Calculated properties

Formula; Space group; Case; experimental value; Theory; Volume [Å³/atom]
α-BeBr₂; -; ε_[001] = -3.6%, uniaxial; unstrained BeBr2 (Ibam): volume = 26.77 Å³/atom (diffraction); PBE+D3(BJ); 26
MnGeO₂; P4mm; -; -; rev-vdW-DF2; 14
ZnMn; Pm3̄m; -; volume = 14.47 Å³/atom (diffraction); PET-OMat-S (machine-learned potential); 14
PtCo; Pm3̄m; -; PtCo (P4/mmm): volume = 13.34 Å³/atom (diffraction); EAM (force field); 12
Ta₂AsP; Imm2; ε_[010] = +3%, uniaxial; -; MACE-MPA-0 (machine-learned potential); 17
Bi₂O₂Se; I4/mmm; ε_[001] = +4.5%, uniaxial; unstrained Bi2O2Se (I4/mmm): volume = 18.49 Å³/atom (diffraction); DFT-LDA; 18
Li₂H₆SeSO₁₀; P1; under biaxial strain of -0.8% in the (010) plane; -; GGA-PBEsol; 10
ZrHfSi₂O₈; Pmm2; 7.5 GPa; -; GGA-PBEsol; 10